| Formula | Space group | Functional | Remark | Formation energy [eV per atom] | experimental value |
|---|---|---|---|---|---|
| orthorhombic MnScSi | Pnma, orthorhombic | HSE | doubtful: it includes the strain energy of another functional's geometry | -0.49 | - |
| orthorhombic ScTlO2 | Ima2, orthorhombic | HSE | - | -2.42 | - |
| Pd3Pb | Pm-3m | r2SCAN+rVV10 | - | -0.35 | formation enthalpy -118 kJ/mol (give or take 0.032, by direct synthesis calorimetry) |
| trigonal Ga2AgAu2La | P-3m1, trigonal | r²SCAN | - | -0.58 | - |
| cubic MgUSr2O6 | Fm-3m, cubic | HSE | - | -3.13 | - |
| tetragonal CuCo3Cr2 | P4/mmm, tetragonal | OFR2 | doubtful: it includes the strain energy of another functional's geometry | 0.14 | - |
| trigonal Ru2CaBa3O9 | P-3m1, trigonal | LDA | doubtful: it includes the strain energy of another functional's geometry | -2.45 | - |
| tetragonal TaPb2ScO6 | P4/mmm, tetragonal | LDA | doubtful: it includes the strain energy of another functional's geometry | -2.76 | - |
| rhombohedral TaHf3C2N2 | R-3m, rhombohedral | RPA@r2SCAN | - | -1.38 | - |
| orthorhombic RuAs4 | C222_1, orthorhombic | SevenNet-l3i5 (machine-learned potential) | - | -0.26 | - |
| Mn4SnC2As | P-6m2 | vdW-DF2 | not the ground state | 0.09 | - |
| tetragonal KGaS2 (potassium thiogallate) | I-42d, tetragonal | vdW-DF3-opt2 | - | -1.12 | - |
| MgNi2O3 | C2/m | vdW-DF-cx | doubtful: it includes the strain energy of another functional's geometry | -1.45 | - |
| trigonal Mo2TiSi3C6 | P3m1, trigonal | HSE | doubtful: it includes the strain energy of another functional's geometry | 0.14 | - |
| tetragonal AuAlMn2 | P4/mmm, tetragonal | GGA-PBEsol | - | -0.12 | - |
| Co6BGe2 | P-62m | r²SCAN | doubtful | -0.06 | - |
| tetragonal RuHf3Ca4O12 | P4/mmm, tetragonal | r²SCAN | - | -3.17 | - |
| monoclinic PbNb2O6 | C2/c, monoclinic | HSE | doubtful: it includes the strain energy of another functional's geometry | -2.50 | - |
| tetragonal Al4Co3Ag | P4/mmm, tetragonal | r2SCAN+rVV10 | - | -0.42 | - |
| NiPtAgCuAl4 | Pmm2 | r²SCAN | - | -0.36 | - |
| monoclinic FeAl2Mg2S6 | C2/m, monoclinic | GGA-PBEsol | - | -1.03 | - |
| rhombohedral Zn2Hg3S5 | R3m, rhombohedral | optPBE-vdW | - | -0.43 | - |
| Ca2ScAgTe4 | P2/m | LDA | doubtful: it includes the strain energy of another functional's geometry | -1.12 | - |
| monoclinic Cd2Pb3S5 | C2/m, monoclinic | N12 | doubtful: it includes the strain energy of another functional's geometry | -0.40 | - |